When the (001) surface of Ti₂SnGeO₈ (space group Immm) (film 9.8 angstroms in thickness) is calculated with PBE (remark: doubtful: it includes the strain energy of another functional's geometry), the E_surf is 0.61 J/m^2. We ran RPBE on the (0001) surface of ordered Sn₀.₅Ge₀.₅ (space group R3̄m) (H-capped slab of thickness 21.2 Å) and found that its IP is 4.33 eV. We ran PBEsol on the (010) surface of LaAu (space group Cmcm) (film 11.4 angstroms in thickness) and found that its mean density of states in a window of roughly ±0.2 eV centred on EF is 1.020 states/eV per atom. We ran PET-OMAD-S (machine-learned potential) on Mo₃TlTe₃ (space group P6₃/m) and found that its V/N is 25.1 Å3/atom. In the lab, it shows a volume of 25.20 Å³/atom (diffraction). We ran PBE on nitrogen on the oxygen site (site 1 of 2) in ordered Ge₀.₅Si₀.₅O₂ (space group C222₁) (12.5% N-doped) (remark: doubtful) and found that its calculated gap between the highest occupied and lowest unoccupied levels is 0.931 eV. We ran vdW-DF-cx on chlorine on the nitrogen site (site 5 of 6) in TiTa₂Nb₃N₆ (space group P3m1) (4.17% Cl-doped) and found that its mean density of states in a window of roughly ±0.4 eV centred on EF is 0.237 states/eV per atom. We ran optB88-vdW on Ta₃Nb₂Si₂C₃ (space group Imm2) and found that its formation energy is -0.16 eV/atom. We ran PBEsol on LaNO₄ (space group I4₁/amd) (remark: doubtful: it includes the strain energy of another functional's geometry) and found that its formation energy is -1.52 eV/atom. We ran MACE-MPA-0 (machine-learned potential) on TiGe2O6 (space group C2) and found that its formation energy is -2.26 eV/atom. When the (112̄0) surface of AgCuAl₂ (space group P6̄m2) (film 7.1 angstroms in thickness) is calculated with r2SCAN+SOC (remark: doubtful), the mean density of states in a window of roughly ±0.2 eV centred on EF is 0.313 states/eV per atom. When a neutral phosphorus vacancy (site 1 of 3) in a sheet of SiP (36-atom supercell) is calculated with PBEsol (remark: doubtful: the k-mesh, or the interpolation on it, may be too coarse), the E_vac − EF is 5.11 eV. When NaCuO₂ (space group C2/m) is calculated with r2SCAN, the calculated widest DOS gap near the Fermi level EF is 0.862 eV and the calculated gap between the highest occupied and lowest unoccupied levels is 0.862 eV. We ran r2SCAN on Ge substituting for Sb in Heusler MnNi2Sb (space group Fm-3m) (1 in 8) and found that its mean density of states in a window of roughly ±0.4 eV centred on EF is 0.490 states/eV per atom, its spin polarization P close to the Fermi level is -13.76 %, its net μ_spin per cell is 34.96 μ_B and its maximum local spin moment is 3.859 μ_B. When the (110) surface of B2 RuSi (film 10.3 angstroms in thickness) is calculated with PBEsol, the E_surf is 1.93 J/m^2. We ran r2SCAN on Ru₃Sb (space group Pm3̄m) and found that its mean density of states in a window of roughly ±0.4 eV centred on EF is 1.525 states/eV per atom. We ran r2SCAN+rVV10 on Pb substituting for Bi in rhombohedral Bi (space group R-3m) (3.12% Pb) (remark: doubtful) and found that its mean density of states in a window of roughly ±0.4 eV centred on EF is 0.199 states/eV per atom. We ran PBE on the (10-10) surface of InScS3 (space group P63/mmc) (7.2 Å film) and found that its E_surf is 0.33 J/m^2. When a 2D form of 4H-SnSe₂ (space group P6₃mc) (1 monolayer) is calculated with RPBE+D3, the electron affinity (EA) is 5.11 eV. In the lab, SnSe2 (P-3m1) shows an electron affinity of 5.18 eV (n-type). When LaCo₄Zn (space group P6̄m2) is calculated with PBEsol (remark: doubtful), the mean density of states in a window of roughly ±0.4 eV centred on EF is 1.132 states/eV per atom. When the (001) surface of OsGa₃ (space group P4₂/mnm) (film 13.5 angstroms in thickness) is calculated with r2SCAN (remark: doubtful: it includes the strain energy of another functional's geometry), the E_surf is 2.09 J/m^2. When a 2D form of epsilon-InSe (space group P6̄m2) (3-layer slab) is calculated with PBE+D3(BJ), the average nearest-neighbour interatomic distance is 2.661 Å, the thickness t measured between outermost atomic centres is 21.98 Å and the mean interlayer d-spacing is 8.302 Å. When B substituting for Ge (site 5 of 7) in SiGe7 (space group P3m1) (1 in 28) is calculated with PET-OMat-S (machine-learned potential), the substitution energy E_sub is 1.00 eV. When La3Ac (space group Pm-3m) is calculated with PBEsol, the incompressibility is 26 GPa. We ran r2SCAN on CoNi₂Fe (space group P4/mmm) and found that its mean density of states in a window of roughly ±0.4 eV centred on EF is 0.560 states/eV per atom, its spin polarization P close to the Fermi level is -54.12 % and its maximum local spin moment is 3.037 μ_B. When the (100) surface of InGaAl₃As₅ (space group Imm2) (film 4.1 angstroms in thickness) is calculated with PBEsol, the IP is 5.22 eV. When a 2D form of SnPb₃O₄ (space group I4mm) (1 monolayer) is calculated with r2SCAN+rVV10, the cleavage energy Ecl is 0.42 J/m^2. When YScAlInN₄ (space group Pmm2) is calculated with LDA (remark: doubtful: it includes the strain energy of another functional's geometry), the ΔH_mix relative to YScIn₂N₄ (Pmm2) and YScAl₂N₄ (Pmm2) is 17.17 meV atom⁻¹. When rock salt CaSe is calculated with PBEsol, the unit-cell parameter a is 5.876 Å, the calculated density is 3.898 g/cm3, the average nearest-neighbour interatomic distance is 2.938 Å and the Se–neighbour distance averaged over the 6 closest atoms is 2.938 Å. In experiments on it, a = 5.91 Å (host lattice for dilute Eu2+ doping) and the density is 3.8 g/cm³. When the (010) surface of ordered Ga₀.₇₅Al₀.₂₅N (space group Cm) (film 8.0 angstroms in thickness) is calculated with WC (remark: doubtful: it includes the strain energy of another functional's geometry), the E_surf is 2.05 J/m^2. When the (112̄0) surface of ordered Ga₀.₅Al₀.₅Sb (space group R3m) (film 4.3 angstroms in thickness) is calculated with PBE, the electron affinity (EA) is 3.48 eV. We ran PBE on α-GeTe (space group R3m) and found that its V/N is 28.1 Å3/atom. Measurements on GeTe (Fm-3m) find a volume of 26.81 Å³/atom (diffraction). We ran r2SCAN on the (010) surface of Cd3S2Se (space group Imm2) (18.8 Å film) and found that its electron affinity (EA) is 4.49 eV.